DFT results

CaH4O2BrCl (Cm) by MACE-MPA-0 (machine-learned potential) → average volume per atom 18 Å³/atom
Hg2Zn3S4Se (I-4m2), (100) surface, 5.9 Å film by DFT (PBEsol) → surface energy σ 0.4 J/m²
Zn2In3AlO8 (R-3m), neutral Zn vacancy, 28-atom cell, from the pure elements by r²SCAN+D4 → E_f 6.8 eV
beta-Ge3N4 (P63/m), Sc substituting for Ge, 1 in 12 by hybrid DFT (HSE06) → theoretical widest gap in the density of states around EF 2.393 eV, theoretical energy gap between occupied and unoccupied states 0.000 eV, net magnetic moment of the simulation cell (spin only) 1 μB, largest atomic spin magnetic moment 0.275 μB
GdPd2Si2 (Fmmm) by DFT (r2SCAN) → electronic DOS in a window of about ±0.4 eV centered on the Fermi energy 0.473 states/eV per atom, spin polarisation in the vicinity of the Fermi level -7.36 %, G_Hill 60.38 GPa, VRH Young's modulus 158.2 GPa, largest atomic spin magnetic moment 7.117 μB, Poisson's ratio νH in the Hill approximation 0.310
AgCu3N4C4O4 (P-1) by rev-vdW-DF2 (remark: doubtful) → D_calc 3.370 g/cc
GaAg8Ca3 (Cm), neutral Ag monovacancy (site 2 of 4), 36-atom cell, from the pure elements by hybrid DFT (HSE06) (remark: doubtful: it includes the strain energy of another functional's geometry) → E_f 0.9 eV
Mo3TaSe7Te (P3m1) by r²SCAN+rVV10 → lattice parameter a 3.373 Å, c 26.27 Å
Ta3Mg5N8 (R-3m) by DFT (r2SCAN) → lattice parameter a 6.152 Å, c 15.17 Å
Ca2Al2O5 (Ima2), Zr substituting for Al (4-fold site), 1 in 8 by DFT-LDA → net magnetic moment of the simulation cell (spin only) 0.999 μB, largest atomic spin magnetic moment 0.320 μB
delafossite CuLaO2, Pd atom occupying a Cu lattice site, 1 in 8 by hybrid DFT (HSE06) (remark: doubtful: it includes the strain energy of another functional's geometry) → substitution energy E_sub 1.4 eV
A15 W, substitutional Cu (12-fold site), 1 in 32 by r²SCAN+SOC → substitution energy E_sub 1.1 eV
Hg2MgTe3 (010) surface (Cc), 13.7 Å film by PBEsol+D3(BJ) → theoretical Eg 1.0 eV
NaFeAlH6 (P312), neutral F interstitial, 72-atom cell by mTASK → net magnetic moment of the simulation cell (spin only) 1.012 μB
BiLaO3 (010) surface (P21/c), 12.7 Å film by hybrid DFT (HSE06) (remark: doubtful: the cells may differ in a second way, such as a distortion that only some of them made, so their differences needn't come from the stated change) → theoretical Eg 3.5 eV
NiNaO2 (010) surface (P21/c), 13.5 Å film by HSEsol → net spin moment 0.2 μB per atom
AuRh2Hf2 (P4/mbm) by DFT (PBEsol) → average volume per atom 17 Å³/atom
ZnMgCu4Au2 (C222) by DFT (r2SCAN) → bulk modulus B 133 GPa
Sr2TeBr2 (R-3m), sheet, 1 layer by HSE06+D3 → theoretical Eg 3.8 eV
PdGeSe4 (P2/m) by DFT-LDA → electronic DOS in a window of about ±0.2 eV centered on the Fermi energy 0.313 states/eV per atom
SnGe5Te6 (Pm), C substituting for Ge (site 3 of 3), 1 in 10 by hybrid DFT (HSE06) → theoretical widest gap in the density of states around EF 0.458 eV, theoretical energy gap between occupied and unoccupied states 0.458 eV
Ru4Cr3V (Im-3m) by DFT (PBEsol) → theoretical Eg 0.0 eV
Pd4Nb (100) surface (I4/m), 9.4 Å film by WC → E_vac − EF 4.2 eV
AgLa2LiO2Se2 (P-4m2) by B1WC → theoretical Eg 2.9 eV
ZrSe2 (P63mc), two-dimensional structure, 4 layers by DFT-LDA (remark: doubtful: the smearing may have much effect on the result) → electron affinity (EA) 5.6 eV [observed: ZrSe2 (P-3m1): electron affinity 5.02 eV ((001) face, photoemission threshold minus known band gap)]
Al2SiS (110) surface (I-42d), 7.8 Å film by HISS → ionization energy 5.6 eV
Sc8CuC4 (P-1), Mg substituting for Sc (site 1 of 2), 1 in 16 by PET-OMat-S (machine-learned potential) → substitution energy E_sub 0.8 eV
Ga5AlSr (P4mm) by optB88-vdW (remark: doubtful: it includes the strain energy of another functional's geometry) → enthalpy of mixing ΔH_mix from the P4/mmm end members SrGa6 and SrAl6 -0.384 meV atom⁻¹
V2TiN (P4/nmm) by PET-MAD-S 1.6 (machine-learned potential) → average volume per atom 12 Å³/atom
NiPdLaGe2 (P4/nmm) by optB86b-vdW → electronic DOS in a window of about ±0.2 eV centered on the Fermi energy 0.614 states/eV per atom
InCdSbSe (R3m), Ga atom occupying a Cd lattice site, 1 in 7 by DFT-LDA (remark: doubtful) → substitution energy E_sub 0.7 eV
W7Ti2 (P-3m1) by r²SCAN+SOC → electronic DOS in a window of about ±0.4 eV centered on the Fermi energy 0.685 states/eV per atom